DFT results

* ordered Hf0.75Zr0.25O2 in P-42m, no. 111, neutral native hafnium interstitial (Hf_{i}), 24-atom supercell: DFT (LDA) calculated max. energy gap near EF 2.186 eV, calculated energy of the lowest unoccupied state relative to the highest occupied state 0.990 eV
* GaInO3 in R32, no. 155, neutral indium-on-gallium antisite (InGa), 40-atom supercell: mBJ calculated max. energy gap near EF 3.729 eV, calculated energy of the lowest unoccupied state relative to the highest occupied state 3.729 eV [measured: undoped GaInO3 (β-Ga2O3 type, C2/m): band gap = 3.3 eV (approximate)]
* Al5P2As2Sb in Imm2, Si substituting for P (site 1 of 2), 1 in 6: DFT (LDA) calculated max. energy gap near EF 0.851 eV, calculated energy of the lowest unoccupied state relative to the highest occupied state 0.000 eV
* ordered MoS0.5SeTe0.5 in P3m1, no. 156: r2SCAN+D3(BJ) calculated max. energy gap near EF 0.203 eV, calculated energy of the lowest unoccupied state relative to the highest occupied state 0.203 eV
* Al7Te10 in R32, no. 155, aluminum-site silicon (SiAl) (site 3 of 3), 1 out of 14: PBEsol0 (remark: doubtful) calculated max. energy gap near EF 1.277 eV
* high-temperature clinoenstatite (MgO3Si), oxygen-site nitrogen (NO) (3-fold site), with 8.33% nitrogen: PBE+D2 calculated max. energy gap near EF 2.785 eV, calculated energy of the lowest unoccupied state relative to the highest occupied state 1.141 eV [measured: undoped MgO3Si (enstatite, Pbca): band gap = 8.8 eV (300 K, normal-incidence specular reflectance)]
* chalcopyrite AgGaTe2, gallium-site zinc (ZnGa), 1 out of 8: DFT-PBEsol calculated max. energy gap near EF 0.321 eV, calculated energy of the lowest unoccupied state relative to the highest occupied state 0.000 eV [measured: undoped AgGaTe2 (I-42d): band gap = 1.36 eV]
* zinc-blende CGe in F-43m, no. 216, neutral interstitial lithium atom (Li_{i}), 32-atom supercell: DFT (LDA) calculated max. energy gap near EF 1.551 eV, calculated energy of the lowest unoccupied state relative to the highest occupied state 0.000 eV
* ordered In0.5Ga0.5Se in P6_3mc, no. 186, neutral gallium-on-indium antisite (GaIn), 32-atom supercell: HSE06@PBE calculated max. energy gap near EF 1.083 eV, calculated energy of the lowest unoccupied state relative to the highest occupied state 1.083 eV
* HgPbS2 in R3m, no. 160, neutral mercury-on-lead antisite (HgPb), 28-atom supercell: HSE06@PBE calculated max. energy gap near EF 1.572 eV, calculated energy of the lowest unoccupied state relative to the highest occupied state 1.572 eV
* ordered Ge2Sn0.5Si0.5N4 in P1, no. 1, neutral silicon-on-germanium antisite (SiGe) (site 3 of 4), 28-atom supercell: RPBE calculated max. energy gap near EF 1.499 eV, calculated energy of the lowest unoccupied state relative to the highest occupied state 1.499 eV
* O8Si3Zr in C2, no. 5: PW91 calculated max. energy gap near EF 5.321 eV, calculated energy of the lowest unoccupied state relative to the highest occupied state 5.321 eV